Simulation summary

| Compound | Space group | Case | Functional | Remark | Result | measured |
|---|---|---|---|---|---|---|
| GeBi4Te7 | P-3m1 | V_Bi^0 center (site 2 of 2), 36 atoms/cell | rev-vdW-DF2 | doubtful: the moment doesn't fit the electron count, so bands are partly filled on this k-mesh | net spin moment of the cell 1.376 μB; largest spin moment on one atom 0.169 μB | - |
| W2Mo | Fmmm | (010) surface, 8.9 Å film | GGA-PBEsol | - | work function 4.87 eV | - |
| CdI2-type TiTe2 | - | ultrathin sheet, 5-layer stack | r2SCAN+D3(BJ) | - | work function 4.97 eV | TiTe2 (1T-CdI2 type, P-3m1): work function 5.5 eV ((001) face, very-low-energy electron diffraction) |
| Ni2GeSi | Pmm2 | - | GGA-PBE | - | lattice constant a 3.205 Å; lattice constant b 3.266 Å; lattice constant c 4.802 Å; density 7.206 g/cm³; mean distance to the nearest neighbour 2.368 Å; shortest distance between two atoms 2.337 Å | - |
| PtPdSi2 | Pmn2_1 | V_Si^0 center (site 2 of 2), 32-site supercell, all Δμ = 0 relative to the elemental phases | LDA | - | defect formation energy 0.93 eV | - |
| MgH4As2O8 | P-1 | - | HSE06@PBE | - | calculated widest gap near the Fermi level 5.405 eV; calculated gap between filled and empty levels 5.405 eV | - |
| WRuSi | P31m | V_W^0 center, 27 atoms/cell | GGA-PBEsol | doubtful: the average over energy may be far from the value at the Fermi level itself, and can even change the other way | density of states within about 0.4 eV of the Fermi level 0.794 states/eV per atom | - |
| rock salt TiC(001) | - | d_slab = 8.6 Å | r²SCAN | - | work function 4.45 eV | work function 3.8 eV ((001) face, experiment quoted from Oshima et al.) |
| NbW3S8 | Pmm2 | V_S^0 center (site 3 of 4), 24-site supercell, all Δμ = 0 relative to the elemental phases | MACE-MPA-0 (machine-learned potential) | doubtful: it includes the strain energy of another functional's geometry | defect formation energy 2.61 eV | - |
| YScGa4N6 | Cm | Zn substituting for Ga (site 2 of 2), 8.33% Zn | GGA-PBEsol | - | lattice constant a 5.810 Å; lattice constant b 10.10 Å; lattice constant c 5.193 Å; mean distance from the doped site to its 4 nearest neighbours 2.001 Å; change in volume per atom 0.204 % | - |
| TiSnSe4 | P2_1/m | - | PBE+D3(BJ) | - | volume 23.4 Å³ per atom | - |
| Zn4SSe2Te(11-20) | P3m1 | d_slab = 4.1 Å | GGA-PBEsol | - | electron affinity 3.00 eV | - |
| Hg2MgZn3Se6 | P1 | - | RPBE | - | mean electron mass 0.07 electron masses | - |
| CsCl-type FeAl(110) | - | d_slab = 10.2 Å | GGA-PBE | - | density of states within about 0.2 eV of the Fermi level 1.008 states/eV per atom; spin polarisation near the Fermi level -54.71 %; largest spin moment on one atom 1.957 μB | - |
| Sc4Y3N7 | C2/m | V_Y^0 center (site 1 of 2), 42 atoms/cell | r²SCAN | - | mean outward shift of the defect site's first shell of neighbours 0.159 Å; largest shift of a host atom 0.236 Å | - |
| NaAgCo2O4 | C2/m | - | GGA-PBEsol | doubtful | mean electron mass 0.70 electron masses | - |
| SnSb2Te4 | - | ultrathin sheet | GGA-PBE | - | electron affinity 4.31 eV | - |
| alpha-quartz SiO2(0001) | - | d_slab = 5.5 Å | GGA-PBE | - | surface energy 2.20 J/m² | SiO2 (quartz, P3121): mean surface energy 0.78 J/m² (powder) |
| MgHgSeTe | P3m1 | V_Se^0 center, 36-site supercell, all Δμ = 0 relative to the elemental phases | SevenNet-0 (machine-learned potential) | - | defect formation energy 1.73 eV | - |
| Ga4AlN3P2 | Cm | Si substituting for N (next to 3 Al and 1 Ga), 1 in 9 | PET-OMAD-S (machine-learned potential) | - | substitution energy 3.27 eV | - |
| TaNb2V3N6 | P-6 | - | GGA-PBE | doubtful: it includes the strain energy of another functional's geometry | energy of formation -1.10 eV per atom | - |
| B2 RuSi | - | C_i^0 center, 32 atoms/cell | r2SCAN+rVV10 | doubtful | density of states within about 0.4 eV of the Fermi level 0.258 states/eV per atom | - |
| RhCo(11-20) | R-3m | d_slab = 6.6 Å | GGA-PBE | - | density of states within about 0.2 eV of the Fermi level 1.415 states/eV per atom; spin polarisation near the Fermi level -30.78 %; largest spin moment on one atom 2.003 μB | - |
| LaS | I4/mmm | - | r²SCAN | - | lattice constant a 4.162 Å; lattice constant c 5.892 Å; density 5.563 g/cm³; mean distance to the nearest neighbour 2.943 Å; mean distance from S to its 6 nearest neighbours 2.944 Å | LaS (cubic, Fm-3m): density 5.75 g/cm³ |
| InGa2N3 | P3m1 | V_Ga^0 center (site 1 of 4), 36 atoms/cell | GGA-PBE | doubtful | net spin moment of the cell 2.999 μB | - |
| 2H-LiNbS2(10-10) | - | d_slab = 5.8 Å | PET-OMat-S (machine-learned potential) | - | surface energy 1.23 J/m² | - |
| Sc2MnGeTe5 | P3m1 | V_Te^0 center (site 3 of 5), 36-site supercell, all Δμ = 0 relative to the elemental phases | SevenNet-l3i5 (machine-learned potential) | doubtful: it includes the strain energy of another functional's geometry | defect formation energy 2.08 eV | - |
| In3Ga3P2As4 | Pm | - | GGA-PBEsol | - | lattice constant a 7.121 Å; lattice constant b 4.099 Å; lattice constant c 10.05 Å | - |
| MgZnSe2(11-20) | R3m | d_slab = 6.1 Å | PBEsol+D3(BJ) | - | electron affinity 3.55 eV | - |
| NbRu2Al | Fm-3m | (110) surface, 8.7 Å film | SevenNet-l3i5 (machine-learned potential) | - | surface energy 2.25 J/m² | - |
| Pa3Sb4 | I-43d | - | r²SCAN | - | lattice constant a 9.145 Å | - |
| Pb5S3Se2(11-20) | R-3m | d_slab = 8.5 Å | GGA-PBEsol | - | electron affinity 3.50 eV | - |